{"compound": "WTiO4", "space_group": "Cmmm", "system": "+4.5% uniaxial strain along [100]", "method": "PBE", "mean atomic volume [Å³ per atom]": 11.4}
{"compound": "titanium gallium aluminum phosphide TiGa2AlP4", "space_group": "Pm, #6", "method": "PBE", "mean atomic volume [Å³ per atom]": 21.4}
{"compound": "Zn-Pt-Ga compound Zn2PtGa", "space_group": "F-43m, #216", "method": "PBE", "mean atomic volume [Å³ per atom]": 15.1}
{"compound": "zinc mercury sulfide ZnHgS2", "space_group": "P-4m2, #115", "method": "Stillinger-Weber (force field)", "mean atomic volume [Å³ per atom]": 22.3}
{"compound": "indium gallium phosphide In3Ga2P5", "space_group": "I-4m2, #119", "method": "LDA", "mean atomic volume [Å³ per atom]": 23.0}
{"compound": "Co-Fe compound CoFe", "space_group": "I4_1/amd, #141", "method": "PBEsol", "mean atomic volume [Å³ per atom]": 10.8, "measured": "CoFe (Pm-3m): volume = 11.66 Å³/atom (diffraction)"}
{"compound": "zirconium titanium niobium silicide ZrTiNb2Si4", "space_group": "Pmm2, #25", "method": "PBE", "mean atomic volume [Å³ per atom]": 16.2}
{"compound": "tantalum niobium carbide Ta2NbC3", "space_group": "P-3m1, #164", "system": "pressure: 3 GPa", "method": "PBE", "mean atomic volume [Å³ per atom]": 11.1}
{"compound": "Ta-Re compound TaRe", "space_group": "Cmmm, #65", "method": "PBE+SOC", "mean atomic volume [Å³ per atom]": 16.4}
{"compound": "lead zinc sulfide PbZnS2", "space_group": "R3m, #160", "method": "PET-OMat-S (machine-learned potential)", "mean atomic volume [Å³ per atom]": 27.0}
{"compound": "B20 CoSi", "space_group": "P213", "system": "at 4 GPa", "method": "GFN1-xTB (tight binding)", "mean atomic volume [Å³ per atom]": 11.3}
{"compound": "Co5Ni2SiGe3", "space_group": "P-6m2, #187", "system": "pressure: 12 GPa", "method": "PBEsol", "mean atomic volume [Å³ per atom]": 11.0}
{"compound": "GeSi2C2Sn", "space_group": "Imm2, #44", "method": "PBE", "mean atomic volume [Å³ per atom]": 15.5}
{"compound": "LiPtCu", "space_group": "Imma", "method": "SevenNet-0 (machine-learned potential)", "mean atomic volume [Å³ per atom]": 15.4}
{"compound": "InAl2Sb3", "space_group": "P3m1", "method": "PBE", "mean atomic volume [Å³ per atom]": 32.2}
{"compound": "molybdenum tungsten oxide MoWO6", "space_group": "P4mm, #99", "system": "+1.2% (110) biaxial strain", "method": "CHGNet 0.3.0 (machine-learned potential)", "mean atomic volume [Å³ per atom]": 14.8}